[r²SCAN+rVV10] AuCAs [#186]: heat of formation = 0.46 eV/atom
[r²SCAN+U+rVV10] Co3MoTeO8 [#18]: G = 35 GPa, E-modulus = 93 GPa
[r²SCAN+U] MnFeF6 [#15]: E(lowest collinear) − E(noncollinear) = 0.0 meV per magnetic atom, noncollinear stabilization energy with the crystal structure held fixed = 0.0 meV per magnetic atom, stabilisation energy of non-coplanar magnetic order with respect to the lowest-energy planar or collinear order = 0.0 meV per magnetic atom, stabilization energy of the most stable spin configuration found, collinear or not, relative to the trial's own configuration = 0.0 meV per magnetic atom, resultant moment per magnetic site with spin orientations relaxed = 0.00 μ_B, net magnetization after relaxing the spin orientations = 0.00 T
[DFT (r2SCAN)] SiP2O7 [C2]: average volume per atom = 9.7 A^3/atom [lab value: SiP2O7 (P21/c): volume 11.01 Å³/atom (diffraction)]